{"formula": "Pb4CGe3", "sg": "P-4m2", "xc": "HSE06 hybrid DFT", "lowest zone-centre optic mode frequency (negative when imaginary) [cm^-1]": 29.42}
{"formula": "YScAlN3", "sg": "P3m1, trigonal", "xc": "PET-OMAD-S (machine-learned potential)", "c44 [GPa]": 116.0, "Voigt-Reuss-Hill Poisson ratio ν_VRH": 0.250, "isotropic aggregate V_P [km/s]": 8.396, "transverse elastic wave velocity in the polycrystal [km/s]": 4.845, "θ_D from the mean sound velocity [K]": 715.7}
{"formula": "stannite Cu2CdSiTe4", "xc": "HSE06 hybrid DFT", "calculated band gap E_g [eV]": 1.3}
{"formula": "MgAu2ZnAl", "sg": "P3m1, trigonal", "xc": "HSE06 hybrid DFT", "V/N [Å3/atom]": 18}
{"formula": "Sc6Al2CN", "sg": "Fm-3m, cubic", "case": "+1.2% uniaxial strain along [111]", "xc": "r2SCAN+rVV10", "calculated band gap E_g [eV]": 0.0}
{"formula": "GeSiN2O", "sg": "Cm, monoclinic", "case": "+1% biaxial strain in the (001) plane", "xc": "r2SCAN meta-GGA", "lattice constant a [angstrom]": 10.28, "length of lattice vector b [angstrom]": 3.008, "lattice constant c [angstrom]": 4.756, "crystal density [g cm⁻³]": 3.691, "average nearest-neighbour interatomic distance [angstrom]": 1.700, "shortest center-to-vertex distance in the N coordination polyhedron [angstrom]": 1.734}
{"formula": "InAsO4", "sg": "I41/a, tetragonal", "xc": "DFT (PBEsol)", "remark": "without LO-TO splitting", "highest-frequency Γ mode without LO–TO splitting [cm^-1]": 777}
{"formula": "AlAsSiSe", "sg": "P3m1", "case": "+2% uniaxial strain along [11-20], other dimensions held", "xc": "optB88-vdW", "calculated smallest direct gap [eV]": 0.965}
{"formula": "ZrCoNiSi2", "sg": "I-4m2, tetragonal", "case": "-1% uniaxial strain along [001]", "xc": "LAK", "net spin moment [μB per atom]": 0.3}
{"formula": "TaMnRu2", "sg": "P4/mmm, tetragonal", "xc": "HSE12s", "net spin moment [μB per atom]": 1.0}
{"formula": "CaC2N2SeS", "sg": "P-1, triclinic", "xc": "HSE06 hybrid DFT", "calculated band gap E_g [eV]": 4.1}
{"formula": "Ca2NiPtGa", "sg": "Imm2", "case": "at 4.5 GPa", "xc": "HSE06 hybrid DFT", "density of states within about 0.2 eV of the Fermi energy [states/eV per atom]": 0.360}
{"formula": "Al5Bi2AsSb2", "sg": "R3m, rhombohedral", "xc": "r2SCAN+SOC", "V/N [Å3/atom]": 29}
{"formula": "In3Ga2As5", "sg": "R3m, rhombohedral", "case": "+1.5% biaxial strain in the (0001) plane", "xc": "r2SCAN meta-GGA", "remark": "without LO-TO splitting", "highest-frequency Γ mode without LO–TO splitting [cm^-1]": 259, "experiment": "unstrained In0.6Ga0.4As (alloy, F-43m): highest zone-centre phonon 255 cm⁻¹ (far-infrared reflectivity)"}
{"formula": "CaMgAl", "sg": "Imma, orthorhombic", "xc": "AM05", "density of states within about 0.2 eV of the Fermi energy [states/eV per atom]": 0.588}
{"formula": "WMoO4", "sg": "Cmmm, orthorhombic", "case": "-2.25% uniaxial strain along [001], other dimensions held", "xc": "DFT (PBEsol)", "remark": "doubtful", "elastic strain energy [meV atom⁻¹]": 8.779}
{"formula": "CuIn3N2S2", "sg": "P-4m2, tetragonal", "xc": "HSE12s", "remark": "without LO-TO splitting", "highest-frequency Γ mode without LO–TO splitting [cm^-1]": 546}
{"formula": "CsIrSe2", "sg": "P-3m1, trigonal", "xc": "SevenNet-l3i5 (machine-learned potential)", "c44 [GPa]": 18.71, "Voigt-Reuss-Hill Poisson ratio ν_VRH": 0.315, "isotropic aggregate V_P [km/s]": 3.391, "transverse elastic wave velocity in the polycrystal [km/s]": 1.763, "θ_D from the mean sound velocity [K]": 195.6}
{"formula": "SbSO3F", "sg": "P21/m, monoclinic", "xc": "SevenNet-l3i5 (machine-learned potential)", "lowest zone-centre optic mode frequency (negative when imaginary) [cm^-1]": 41.17}
{"formula": "KAg3SnSe4", "sg": "P-43m, cubic", "xc": "DFT (PBEsol)", "lowest zone-centre optic mode frequency (negative when imaginary) [cm^-1]": 21.89, "double refraction (n_e − n_o)": 0.000}
{"formula": "27R-SiC", "case": "+3% uniaxial strain along [1-100]", "xc": "r2SCAN meta-GGA", "elastic strain energy [meV atom⁻¹]": 14.01, "uniaxial normal stress (compression negative) [GPa]": 14.34}
{"formula": "YCuNiP2", "sg": "I-4m2, tetragonal", "xc": "r2SCAN meta-GGA", "ρλ figure of merit for c-axis transport [10⁻¹⁶ Ω m²]": 7.355}
{"formula": "Ni5InP", "sg": "P4/mmm", "xc": "DFT (PBEsol)", "bulk elastic modulus [GPa]": 194}
{"formula": "LiNbOsGe", "sg": "F-43m, cubic", "xc": "DFT-LDA", "V/N [Å3/atom]": 14}